When the (10-12) surface of CeNiGe (P63/mmc) is calculated with r²SCAN, the surface energy is 1.18 J/m².
When a dilute Mg impurity in MoSi (P4/nmm, tetragonal) is calculated with r²SCAN, the heat of solution of Mg is 1.27 eV, the heat of solution of Mg at saturation is 1.30 eV and the change of volume by one atom of Mg is 4.6 Å³.
When Bi4Ru6O19 (P1) is calculated with r²SCAN, the largest atomic moment is 0.92 μB and the magnetisation is 0.00 T.
We ran r²SCAN on the (113) surface of LiAg7 (P4/mmm) and found that its surface energy is 0.97 J/m².
When ZnIn2SnO6 (Ibca) is calculated with r²SCAN, the mean surface energy of the equilibrium shape is 1.01 J/m², the share of the equilibrium shape on its main form of face is 100 %, the flatness of the equilibrium shape is 1, the elongation of the equilibrium shape is 1.002, the sphericity of the equilibrium shape is 0.85 and the formation energy of a 5 nm particle is -1.672 eV per atom.
We ran r²SCAN+rVV10 on the (131) surface of Zr4SiC2 (Cmcm) and found that its surface energy is 2.24 J/m².
We ran G0W0 from r²SCAN (with r²SCAN's spin-orbit coupling added) on rock-salt strontium selenide (Fm-3m, cubic) and found that its theoretical least direct gap by G0W0 with spin-orbit coupling is 4.52 eV and its theoretical excess of the least direct gap over the band gap by G0W0 with spin-orbit coupling is 0.64 eV.
When the (130) surface of Ba5In2Bi6 (Pbam) is calculated with r²SCAN+rVV10, the surface energy is 0.57 J/m².
When Sr2FeTaO6 (P21/c, monoclinic) is calculated with HSE06, the theoretical band gap is 3.65 eV. In the lab, Sr2FeTaO6 (alloy, Pnma) shows a band gap of 2.08 eV (nanostructure, diffuse reflectance).
We ran the study of doping limits (r²SCAN, against HSE06's band edges) on MgZn2Te3 (Cc, monoclinic) and found that its n-type doping limit below the conduction-band bottom is 0.38 eV, its p-type doping limit above the valence-band top is -0.22 eV and its lower doping limit is -0.22 eV.
We ran r²SCAN+rVV10 on In5P3Te3 (Pc, monoclinic) and found that its theoretical band gap is 0.30 eV.
We ran r²SCAN+rVV10 on PdThTe2 (P3m1, trigonal) and found that its density is 7.63 g/cm³, its energy above competing phases is 45 meV/atom and its cohesive energy is 5.04 eV/atom.